Compound; Space group; System; observed; Theory; Remark; Result
B3P2Sb; P3m1, trigonal; neutral P monovacancy (VP) (site 1 of 2), 24-atom cell, from the pure elements; -; rSCAN; doubtful: it includes the strain energy of another functional's geometry; defect formation enthalpy ΔHf 4.07 eV
double perovskite Cs2AgSbCl6; -; -; -; revPBE+D3(BJ); -; formation energy per atom -1.58 eV atom⁻¹
ordered WSe0.25S1.75; R3m, rhombohedral; two-dimensional structure, 1 layer; -; rev-vdW-DF2; doubtful: it includes the strain energy of another functional's geometry; formation energy per atom -0.91 eV atom⁻¹
ordered Cd0.25Zn0.75O; P3m1, trigonal; (11-20) surface, 8.4 Å film; -; PBE0+D3(BJ)-ATM; -; electron affinity χ 4.05 eV
ordered Sc0.5In0.5N; -; slab model of the (11-20) surface, about 7 Å thick, with Al for the outermost Sc; -; PBE; -; electron affinity χ 4.16 eV
ZrSnS4; P2/m, monoclinic; two-dimensional structure, 3 layers; -; r2SCAN+rVV10; -; calculated direct gap Eg,dir 1.228 eV
GdZnSi; P-6m2; (11-20) surface, 6.1 Å film; -; PBEsol; -; total magnetic moment per atom 2.42 μB/atom
AgIn; -; slab model of the (100) surface, about 7 Å thick (on the ordered crystal's own axes), with Al for the outermost In; -; PBE; -; density of states within about 0.2 eV of the Fermi energy 0.343 states/eV per atom
WSiC2; P63mc; (10-10) surface, 8.1 Å film; -; PBE; -; density of states within about 0.2 eV of the Fermi energy 0.363 states/eV per atom
Nb8C3N3; C222, orthorhombic; -; -; PET-OMAD-S (machine-learned potential); -; formation energy per atom -0.91 eV atom⁻¹
monoclinic AlNbO4; -; (100) surface, 11.6 Å film; -; PBEsol; -; "⟨dNN⟩ 1.863 Å; film thickness t from the outermost nuclear positions 10.18 Å; shortest interatomic distance 1.782 Å"
ordered Mg0.5Zn0.5O; R3m, rhombohedral; (11-20) surface, 8.2 Å film; -; WC; -; electron affinity χ 3.75 eV
GeS2; -; In substituting for Ge in a sheet, 25% In; -; PBE; -; work function Φ 6.08 eV
rock-salt BaSe; Fm-3m, cubic; -; band gap 3.6 eV; PBEsol; -; "calculated widest gap in the density of states around EF 1.823 eV; calculated electronic gap between occupied and empty levels 1.823 eV"
PbZnO2; P4mm; -; -; r²SCAN; doubtful; direction-averaged hole mass mh (harmonic mean) 0.840 m0
Mg3Zn2HgO6; C2, monoclinic; -; -; PBEsol; -; "theoretical density 5.489 g/cc; ⟨dNN⟩ 1.992 Å; unit-cell parameter a 10.26 Å; lattice parameter b 4.700 Å; c 6.555 Å; conventional unit cell angle β 106.8 degrees"
FeSi-type CoSi; -; (001) surface, 6.7 Å film; CoSi (P213): work function 4.87 eV (polycrystal); LDA; -; work function Φ 4.78 eV
Lu2ScTaO7; Ama2, orthorhombic; -; -; PBE; doubtful: it includes the strain energy of another functional's geometry; formation energy per atom -3.30 eV atom⁻¹
CaO; -; (110) surface, 13.7 Å film; CaO (Fm-3m): mean surface energy 1.31 J/m² (heat of solution); PBE+D3(BJ); doubtful: it includes the strain energy of another functional's geometry; E_surf 1.83 J/m^2
NiCu; C2/m, monoclinic; -; -; PBE; -; shortest interatomic distance 2.471 Å
smithsonite (ZnCO3); -; neutral C monovacancy (VC), 40-atom cell, from the pure elements; -; MACE-MPA-0+D3(BJ) (machine-learned potential); -; defect formation enthalpy ΔHf 9.09 eV
PbFCl-type BaFI; -; -; volume 28.74 Å³/atom (diffraction); PBEsol; -; atomic volume 28.0 Å3/atom
TaWS2Te2; Cm, monoclinic; two-dimensional structure, 1 layer; -; rev-vdW-DF2; -; cleavage energy 0.44 J/m^2
BaSr3Hg2Bi4; Cm, monoclinic; -; -; PBE+D3; -; atomic volume 37.4 Å3/atom
NaLiSe; F-43m, cubic; (110) surface, 18.4 Å film; -; PBEsol; doubtful: it includes the strain energy of another functional's geometry; E_surf 0.37 J/m^2
Pt3Au; C2/c, monoclinic; (001) surface, 9.1 Å film; -; PBEsol; -; E_surf 1.59 J/m^2
Pd6NiPtGe4Si4; Cm, monoclinic; -; -; MACE-MPA-0 (machine-learned potential); -; bulk modulus 130 GPa
Si2CGe; Cm, monoclinic; (010) surface, 6.9 Å film; -; PBE; doubtful: it includes the strain energy of another functional's geometry; E_surf 0.65 J/m^2
Na3As2PH18; P-3m1, trigonal; -; -; PET-OMat-S (machine-learned potential); -; bulk modulus 19 GPa
Bi2Te2Se; R-3m, rhombohedral; two-dimensional structure, 2 layers; -; PBE+D3(BJ); -; electron affinity χ 4.59 eV
TlSbTe2; R-3m, rhombohedral; (11-20) surface, 9.0 Å film; -; PBE; -; "⟨dNN⟩ 2.981 Å; film thickness t from the outermost nuclear positions 6.991 Å; shortest interatomic distance 2.843 Å"
theta-Al2O3; C2/m, monoclinic; (100) surface, 5.8 Å film; Al2O3 (phase not stated): electron affinity 1 eV; r²SCAN; -; electron affinity χ 2.14 eV